DFT results

Formula  Space group  System  Method  Remark  Calculated band gap [eV]  experiment
TaNb3AsP3  Cm  -  optB88-vdW  -  0.0  -
Mg3Zn3S2Se3Te  Pm  -  HSE06@PBE  -  2.0  -
vacancy-ordered double perovskite Rb₂PtCl₆  Fm3̄m  -  GGA-PBEsol  -  1.8  -
orthorhombic ordered Sb₂Se₂.₅S₀.₅  Pmn2₁  sheet, 2 layers  LAK  -  1.3  -
Y2OTe2  P-6m2  (11-20) surface, 6.0 Å film  r²SCAN  -  1.0  -
cubic CdIn₂S₄  Fd3̄m  -  HSE06@PBE  -  2.1  band gap 2.35 eV (single crystal, room-temperature optical absorption)
rock-salt InN  -  (110) surface, 6.6 Å film  LDA  -  0.0  bulk InN (phase not stated): band gap 0.7 eV (approximate, revised value)
tetragonal PtNiSi  I4̄m2  (100) surface, 9.7 Å film  PW91  -  0.0  bulk PtNiSi (P-62m): band gap 0 eV (metallic, no gap)
orthorhombic IrIn₂  Fddd  (010) surface, 5.0 Å film  GGA-PBE  -  0.0  -
trigonal Sc₃C₂F  P3̄m1  (112̄0) surface, 6.6 Å film  HSE  -  1.4  -
hexagonal InTe  P6₃/mmc  sheet, 1 layer  LDA (VWN)  -  1.5  InTe (P63/mmc): band gap 1.8 eV (film, 2 layers, scanning tunnelling spectroscopy)
monoclinic CuGaW₂O₈  C2/c  -  LDA  -  0.8  -
monoclinic Cu₃Al₂  C2/m  (001) surface, 10.3 Å film  LDA  -  0.0  bulk Cu3Al2 (δ): band gap 0 eV (metallic, no gap)
orthorhombic ordered Zr₀.₅Ti₀.₅O₂  Pmc2₁  -  HSE  -  4.3  Zr0.5Ti0.5O2 (alloy, Pbcn): band gap 3.65 eV (diffuse reflectance at room temperature)
β′-MgAg  -  -  r²SCAN  -  0.0  band gap 0 eV (metallic, no gap)
monoclinic HfSn₃Ge₂Si₂O₁₆  C2  -  PBE0@PBE  -  4.6  -
orthorhombic TiNiSi  Pnma  (010) surface, 7.3 Å film  GGA-PBEsol  -  0.0  -
InB3P2Sb2  R3m  (11-20) surface, 7.4 Å film  HSE03  -  1.0  -
trigonal ordered Si₀.₅Ge₀.₅  P3m1  (112̄0) surface, 7.9 Å film, hydrogen-capped  PBEsol0  -  2.5  Si0.5Ge0.5 (alloy, amorphous): optical gap 1.43 eV (film, hydrogenated a-Si,Ge:H, about 50 at.% Ge, magnetron sputtered, Tauc plot)
tetragonal InGaAl₂N₄  I4̄  -  HSEsol  -  3.3  -
Al2AsP  Pmc21  (010) surface, 20.4 Å film  GGA-PBEsol  -  1.3  -
CsI  Fm-3m  (110) surface, 8.1 Å film  GGA-PBEsol  -  3.3  bulk CsI (Pm-3m): band gap 6.2 eV
trigonal ordered CdS₀.₅Te₀.₅  P3m1  -  PBE+D3(BJ)  doubtful: the gap is so narrow that the bands may be crossed or inverted  0.1  -
cubic ordered CdTe₀.₇₅Se₀.₂₅  P4̄3m  -  HSEsol  -  1.2  -